Computed values

BaPtSi3 (I4mm), point defect Pt_Si⁰ (5-fold site), 25-atom simulation cell
functional: r2SCAN
avg. 1NN radial relaxation around the defect (+ outward, − inward): 0.111 Å
largest host-atom relaxation distance: 0.192 Å

NiIn3(100) (P4_2/mnm), film thickness 13.5 Å
functional: vdW-DF-cx
remark: doubtful: it includes the strain energy of another functional's geometry
surface energy γ: 0.90 J/m2

Fe2Pt2PdNi (Cm)
functional: EAM (force field)
G_H: 53.39 GPa
modulus of elasticity (Hill average): 147.2 GPa
Poisson's ratio (Hill): 0.378
longitudinal wave speed c_L in a polycrystal: 4.357 km s⁻¹
transverse sound velocity v_t of the polycrystalline aggregate: 1.927 km s⁻¹
Debye temperature from elastic wave velocities: 276.6 K

MoTe2 (P63mc)
functional: LDA
average volume per atom: 24.2 A^3/atom
observed: MoTe2 (P63/mmc): volume = 24.96 Å³/atom (diffraction)